Simulation summary

Within LDA, C$_{14}$H$_{4}$S$_{12}$ (P2$_{1}$) (remark: doubtful) is found to have a mean electron effective mass of 5.01 m_e.
C$_{6}$Al$_{2}$Cl$_{10}$N$_{2}$S$_{4}$ (P$\bar{1}$) (at a pressure of 1.5 GPa) was studied in rVV10 (remark: doubtful), where its mean electron effective mass equals 1.72 m_e.
C8H14O4 (P1) (at 2 GPa) was studied in rVV10 (remark: doubtful), where its mean electron effective mass equals 7.22 m_e.
hafnium zirconium platinum sulfide (HfZr$_{2}$PtS$_{8}$) (P2/m) was studied in r2SCAN+D3(BJ), where its mean electron effective mass equals 0.81 m_e.
Within TASK, La6SiC2I6 (C2/m) (remark: doubtful) is found to have a mean electron effective mass of 0.75 m_e.
barium strontium calcium telluride (Ba$_{2}$SrCaTe$_{4}$) (P2/m) was studied in N12 (remark: doubtful), where its mean electron effective mass equals 0.36 m_e.
Within HISS, Mg$_{3}$Zn$_{2}$STe$_{4}$ (R3m) is found to have a mean electron effective mass of 0.25 m_e.
zincblende CdSe (F$\bar{4}$3m) was studied in r2SCAN, where its mean electron effective mass equals 0.09 m_e. Experiment gives CdSe (F-43m) an electron mass of 0.119 m_e (film, doped, 10.5 nm, 4.2 K, cyclotron resonance).
Kr (P6$_{3}$/mmc) (at a pressure of 4 GPa) was studied in HSE06+D3, where its mean electron effective mass equals 0.38 m_e. In experiments on Kr (solid, Fm-3m) at ambient pressure, the electron mass is 0.5 m_e (from Wannier series of methyl iodide impurity, impurity absorption spectra).
Al5Sb3Se3 (Pmm2) (+0.8% uniaxial strain along [010]) was studied in r2SCAN, where its mean electron effective mass equals 0.25 m_e.
Within r2SCAN, SrMg4O5 (C2/m) (+4.5% biaxial strain in the (001) plane, other dimensions held) is found to have a mean electron effective mass of 0.35 m_e.
Within HSE06, Mg3ZnIn2P2N8 (P1) is found to have a mean electron effective mass of 0.30 m_e.
tin platinum sulfide (SnPt$_{3}$S$_{8}$) (C2/m) (-1.2% biaxial strain parallel to (100)) was studied in LDA, where its mean electron effective mass equals 0.40 m_e.
MgZnNa$_{4}$Si$_{2}$Se$_{8}$ (Amm2) (at a pressure of 3 GPa) was studied in PBEsol, where its mean electron effective mass equals 0.21 m_e.
K$_{3}$Na$_{2}$AuO$_{2}$Te (P$\bar{4}$m2) (+2% biaxial (001) strain at constant perpendicular cell length) was studied in LDA, where its mean electron effective mass equals 1.06 m_e.
Tl$_{2}$O$_{2}$ClBr (Pmm2) was studied in vdW-DF-C09, where its mean electron effective mass equals 0.23 m_e.
C$_{2}$H$_{8}$ClN$_{5}$O (P$\bar{1}$) (-4.5% uniaxial strain parallel to [001]) was studied in r2SCAN+D4 (remark: doubtful), where its mean electron effective mass equals 4.10 m_e.
CuZnAlSe3 (Cm) was studied in r2SCAN, where its mean electron effective mass equals 0.14 m_e.
Within LDA, Cs$_{2}$Hg$_{2}$Br$_{2}$I$_{3}$Cl (Pm) (-0.8% uniaxial strain parallel to [001]) is found to have a mean electron effective mass of 0.37 m_e.
Within LDA, Mg$_{2}$PbGeO$_{4}$ (Cm) is found to have a mean electron effective mass of 1.44 m_e.
Within r2SCAN+D3(BJ), C3H9ClSi (P21/m) is found to have a mean electron effective mass of 0.54 m_e.
Within r2SCAN, thallium silver gold sulfide (TlAg$_{2}$AuS$_{2}$) (C2/c) is found to have a mean electron effective mass of 0.36 m_e.
Within r2SCAN, ordered Mg$_{0.25}$Zn$_{0.75}$O (Pmc2$_{1}$) (under +1.5% shear between [010] and [001]) is found to have a mean electron effective mass of 0.25 m_e.
SiSe$_{2}$ (P6$_{3}$22) was studied in MVS, where its mean electron effective mass equals 0.31 m_e.